- CuIn31Te16S32 (Cm): r2SCAN+rVV10 volume 30.8 Å^3/atom
- iron gallium silicide Fe3Ga2Si4 (Cmcm): r²SCAN volume 12.3 Å^3/atom
- nickel aluminum bismuth phosphide NiAl31Bi16P16 (C2): r2SCAN+rVV10 volume 25.2 Å^3/atom
- titanium molybdenum carbide TiMoC2 (R-3m): r²SCAN volume 10.2 Å^3/atom
- Sr2PdSn6 intermetallic (P-3m1): r²SCAN volume 27.0 Å^3/atom
- CrGe3S8F48 (C2/m): r2SCAN+rVV10 volume 13.9 Å^3/atom
- gallium aluminum oxide Ga3AlO6 (P-1): r2SCAN+rVV10 volume 10.1 Å^3/atom
- Sb4(AsO4)(PO4)3 (Cm): vdW-DF-cx volume 13.8 Å^3/atom
- gamma-Ag5Zn8: r²SCAN volume 15.4 Å^3/atom; vs measured: volume = 15.62 Å³/atom (diffraction)
- titanium oxide Ti8O13 (R-3): r2SCAN+U volume 12.1 Å^3/atom
- PZT 40/60 (Pmm2): r2SCAN+U volume 13.7 Å^3/atom
- ZnAl60Si15 (I4), no spin: r²SCAN volume 15.6 Å^3/atom